Calculated properties

[r2SCAN meta-GGA] LaCdAsO (P4/nmm): net magnetization = 0.00 μB per atom
[HSEsol] LiTlMgTe2 (I-4m2): formation energy from the elements = -0.81 eV atom⁻¹
[r2SCAN+U] VTiLiO4 (Imma, orthorhombic): spin polarisation of the current along its most favourable direction = 0.0 %, largest altermagnetic band splitting = 0.00 eV, mean altermagnetic spin-splitting energy ⟨ΔE⟩ = 0.000 eV, energy of the lowest non-altermagnetic order relative to the lowest altermagnetic order = -16.2 meV per magnetic atom
[HSE06 hybrid DFT] RbLaTa2O7 (P4/mmm): calculated energy gap = 3.85 eV; vs measured: optical gap = 3.88 eV (roughly, at an unstated temperature, from a Tauc plot, on a powder)
[r2SCAN meta-GGA] UHf2ZrN4 (P-6m2): largest local moment = 1.76 μ_B, saturation magnetic polarisation J_s = 0.28 T, unsigned degree of spin polarisation at E_F = 55 %, ferromagnetic stabilization energy relative to the lowest competing magnetic order = 10.5 meV per magnetic atom
[DFT (PBE)] GeSiO4 (I-4): formation energy from the elements = -2.17 eV atom⁻¹
[DFT (PBE)] Ni12EuB6 (R-3m, rhombohedral): calculated energy gap = 0.00 eV
[r2SCAN+U] CoAgF3 (P-1, triclinic) (remark: the magnetic order is undecided): net magnetization = 0.00 μB per atom
[HSE06+D3] NbLi4Se2Cl3 (R3m, rhombohedral): formation energy from the elements = -1.76 eV atom⁻¹
[r2SCAN meta-GGA] RuCoTiGe (F-43m, cubic): largest local moment = 1.33 μ_B, saturation magnetic polarisation J_s = 0.00 T, unsigned degree of spin polarisation at E_F = 0.0 %, ferromagnetic stabilization energy relative to the lowest competing magnetic order = -34 meV per magnetic atom
[r2SCAN meta-GGA] Zn5Se4S (R3m, rhombohedral): D_calc = 5.08 g/cc, energy above the convex hull of competing phases = 8 meV per atom, cohesive energy of the solid = 2.91 eV atom⁻¹
[HSE06 hybrid DFT] BaIClF (I4/mmm, tetragonal): calculated E_g^dir = 2.39 eV
[PBEsol+DMFT at 600 K with a fixed double counting, paramagnetic] Ti2Ba3O6 (I4/mmm, tetragonal), double counting: fixed, kelvin: 600: DMFT gap in the paramagnetic phase = 0.0 eV, DMFT mass renormalization = 1.6, γ per formula unit (DMFT) = 29.2 mJ/(mol K²), largest long-lived local moment along one axis in paramagnetic DMFT = 0.4 μ_B, largest single-axis instantaneous local moment from dynamical mean-field theory = 1.35 μ_B
[HSE06 hybrid DFT] AlBaCsF6 (P3m1, trigonal): volume = 17.8 Å³/atom
[DFT (PBE)] CsNiCrCl6 (F-43m): formation energy from the elements = -1.02 eV atom⁻¹
[r2SCAN meta-GGA] Pb2Rh2Ba (I4/mmm, tetragonal): formation energy from the elements = -0.41 eV atom⁻¹
[r2SCAN meta-GGA] FeAgKSe2 (Cccm, orthorhombic): D_calc = 4.90 g/cc, cohesive energy of the solid = 3.40 eV atom⁻¹
[r2SCAN+rVV10] Pt3BrCl5 (P2_1, monoclinic): volume = 22.6 Å³/atom
[r2SCAN+U+rVV10] LiMnTiI6 (P312): D_calc = 4.85 g/cc, energy above the convex hull of competing phases = 41 meV per atom
[r2SCAN+rVV10] BeGeF4 (P2_1/m, monoclinic): D_calc = 3.39 g/cc, energy above the convex hull of competing phases = 43 meV per atom, cohesive energy of the solid = 4.75 eV atom⁻¹
[r2SCAN+rVV10] Pb(OH)2 (Aea2): formation energy from the elements = -1.08 eV atom⁻¹; vs measured: Pb(OH)2 (phase not stated): formation enthalpy = -515.9 kJ/mol, or -1.069 eV/atom (298 K, precipitated)
[r2SCAN+U+rVV10] Mn2SbBr (P-3m1, trigonal): largest local moment = 4.56 μ_B, saturation magnetic polarisation J_s = 0.00 T, ferromagnetic stabilization energy relative to the lowest competing magnetic order = -118.9 meV per magnetic atom
[HSE06 hybrid DFT] Li4Mn2AgAs3 (Imm2): net magnetization = 0.00 μB per atom
[DFT (PBE)] anti-K2NiF4-type Ba4Sb2O: volume = 36.8 Å³/atom; vs measured: volume = 33.55 Å³/atom (diffraction)
[r2SCAN+rVV10] TlAsS2 (P2_1, monoclinic): volume = 26.4 Å³/atom; vs measured: TlAsS2 (P21/c): volume = 25.61 Å³/atom (diffraction)
[HSE06 hybrid DFT] BiTlO3 (R-3, rhombohedral): calculated E_g^dir = 2.18 eV
[HSE06 hybrid DFT] RbSb (P3_121, trigonal): calculated E_g^dir = 1.47 eV; vs measured: RbSb (P212121): band gap = 0.88 eV
[r2SCAN meta-GGA] Ti3Cr2Li4O11 (C2/m, monoclinic): volume = 9.7 Å³/atom
[r2SCAN+U] CrCoF6 (P2_1/c, monoclinic): volume = 11.8 Å³/atom
[r2SCAN meta-GGA] SrTlCs2Br5 (P2_1/m, monoclinic): calculated E_g^dir = 3.88 eV
[DFT (PBE)] CsH4IF4 (I-4m2, tetragonal): net magnetization = 0.00 μB per atom
[r2SCAN+rVV10] PdAcSb (F-43m, cubic): central 80% width of the occupied Pd d PDOS = 2.15 eV